Computed values

Task: estimate the TASK result for SrNa2SiS3Se in P1 (on the lattice of SrAg2SiS3Se).
Answer: calculated energy gap 3.9 eV

Task: estimate the r2SCAN+rVV10 result for Zn2Cu4SiGeS8 in #6.
Answer: average electron effective mass 0.26 m0

Q: What does GGA-PBEsol give for HgCd3S2Se2 in #160 (remark: doubtful: the gap is so narrow that the bands may be crossed or inverted)?
A: The calculated minimum vertical band gap is 0.050 eV.

In the lab, unstrained Fe3Si (D0_3 (AlFe3 type), Fm-3m) shows a saturation moment per atom of 1.21 μB (6.5 K).
Q: What does rMS-RPBEl give for gupeiite (triiron silicide) (-2.4% uniaxial strain parallel to [110])?
A: The magnetic moment is 1.3 μB per atom.

Q: What does r²SCAN give for AuBa2O2F in #166?
A: The C33 is 39.07 GPa, the C44 is 12.11 GPa, the Hill-averaged Poisson ratio is 0.388, the longitudinal sound velocity vl (polycrystalline) is 3.082 km/s, the polycrystalline transverse sound velocity is 1.321 km/s and the elastic-constant Debye temperature TD is 158.0 K.

Task: estimate the GGA-PBEsol result for AlIn3As4 in #121.
Answer: lowest zone-center optical phonon frequency (negative if imaginary) 54.33 cm⁻¹, average lattice thermal conductivity at 300 K 13.64 W/m·K, phonon thermal conductivity perpendicular to the c-axis at 300 K 14.03 W/m·K, phonon thermal conductivity along the c-axis at 300 K 12.85 W/m·K and direction-averaged lattice contribution to the thermal conductivity at 300 K with every element isotopically pure 13.65 W/m·K

Task: estimate the r²SCAN result for AlScGa in P63/mmc.
Answer: ΔHf -0.4 eV/atom

Task: estimate the GGA-PBEsol result for AlGa6N7 in #160.
Answer: average electron effective mass 0.18 m0

Task: estimate the PET-OMat-S (machine-learned potential) result for CsLiZn2P2 in P-3m1.
Answer: bulk modulus B0 39 GPa

Task: estimate the GGA-PBEsol result for VNbFeO6 in #1.
Answer: ΔHf -2.2 eV/atom

Task: estimate the GGA-PBEsol result for Ge5STe4 in R3m (remark: doubtful: two programs disagree under PBEsol).
Answer: average volume per atom 31 A^3/atom

Task: estimate the MVS result for Cd3SeTe2 in #71.
Answer: DOS near EF (about ±0.2 eV) 0.074 states/eV per atom

Q: What does HISS+SOC give for TcBaN3 in #63?
A: The DOS near EF (about ±0.2 eV) is 0.241 states/eV per atom.

Q: What does GGA-PBEsol give for Hf3TiO8 in P-43m (remark: without LO-TO splitting)?
A: The maximum zone-center phonon frequency (no LO-TO splitting) is 730 cm⁻¹.

Q: What does LDA give for Ca2Cu2Sn in Cmmm (remark: doubtful: it relaxed to a cell whose proportions differ from the given one's by over 8%)?
A: The average volume per atom is 21 A^3/atom.

Q: What does r²SCAN give for C15 Co2Ti in #227 ((110) plane strained biaxially by +3%, remaining dimensions unchanged)?
A: The DOS near EF (about ±0.2 eV) is 1.450 states/eV per atom, the elastic strain energy is 33.30 meV atom⁻¹ and the average of the two in-plane principal stresses (tension taken as positive) is 13.76 GPa.

Experimentally, unstrained AlPt (FeSi type, P213) has a = 4.863 Å (powder XRD with LaB6 standard). Experimentally, unstrained AlPt (P213) has a density of 12.8 g/cm³ (X-ray).
Task: estimate the r²SCAN result for B20 AlPt ((111)-plane biaxial strain: +0.8%).
Answer: cell length a 4.892 Å, ρ 12.60 g/cm3, avg. NN distance rNN 2.604 Å, shortest Al nearest-neighbour distance 2.600 Å, longest Al–X distance (X = first-shell neighbor) 2.642 Å and strain component in the direction normal to (111) -0.748 %

As measured, ZnMoO4 (wolframite, P2/c) has a band gap of 3.22 eV.
Task: estimate the TM result for zinc molybdate in #88.
Answer: calculated energy gap 1.6 eV

As measured, unstrained HfSe2 (P-3m1) has a band gap of 1.24 eV (300 K, transmittance and thermoreflectance).
Task: estimate the r2SCAN+D3(BJ) result for 1T-HfSe2 in P-3m1 (+1.6% uniaxial strain along [1-100]).
Answer: calculated energy gap 0.8 eV

Q: What does SCAN+rVV10 give for HgBeS2 in #26?
A: The ΔHf is -0.7 eV/atom.

Q: What does MS-B86bl give for Hg3Cd2Te5 in #160?
A: The average volume per atom is 35 A^3/atom.

Task: estimate the GGA-PBEsol result for Sc2CSb in #194.
Answer: lowest zone-center optical phonon frequency (negative if imaginary) 60.59 cm⁻¹

Q: What does AM05 give for Ir6RuFe in #65 (remark: not the ground state)?
A: The DOS near EF (about ±0.4 eV) is 1.030 states/eV per atom, the degree of spin polarisation around EF is 0.28 % and the maximum site-projected spin moment is 2.309 μ_B.

Q: What does N12 give for PbInTi6 in #200?
A: The average volume per atom is 18 A^3/atom.